DFT results

[r2SCAN] IrSiY (P4/nmm, #129): heat of formation = -1.1 eV per atom
[r2SCAN+U] HgO₁₂Pu₃Rb₂ (P-1, #2): heat of formation = -2.2 eV per atom
[r2SCAN] B₃InO₆ (Ibam, #72): heat of formation = -2.3 eV per atom
[r2SCAN] F₁₂Rb₂SrZn₃ (R-3m, #166): heat of formation = -2.7 eV per atom
[r2SCAN+rVV10] CsI₅LiY (C2/c, #15): heat of formation = -1.6 eV per atom
[r2SCAN] NiRuRh6 (P4/mmm): heat of formation = 0.0 eV per atom
[r2SCAN+U] Ba₂BiCoO₅ (Cmc2₁, #36): heat of formation = -2.0 eV per atom
[r2SCAN] BaTbPuO6 (P-31c): heat of formation = -3.0 eV per atom
[r2SCAN] Cu₅Pd₇Y (Imm2, #44): heat of formation = -0.3 eV per atom
[r2SCAN+rVV10] Ba6PtN (P-31m): heat of formation = -0.4 eV per atom
[r2SCAN] K₂O₁₄Se₂U₃ (P-1, #2): heat of formation = -2.5 eV per atom
[r2SCAN] AuSr₅Zn₂ (I4/mcm, #140): heat of formation = -0.3 eV per atom
[r2SCAN] EuPO4 (P21/c): heat of formation = -3.0 eV per atom; vs experimental value: formation enthalpy = -1870 kJ/mol (powder, 298 K, oxide melt solution calorimetry)
[r2SCAN] Hf₆In₂Ir (P-62m, #189): heat of formation = -0.4 eV per atom
[r2SCAN] Ag7O8(NO3) (Fmm2): heat of formation = -0.2 eV per atom
[r2SCAN] Ag₂In₈Sn₃ (C2/m, #12): heat of formation = 0.1 eV per atom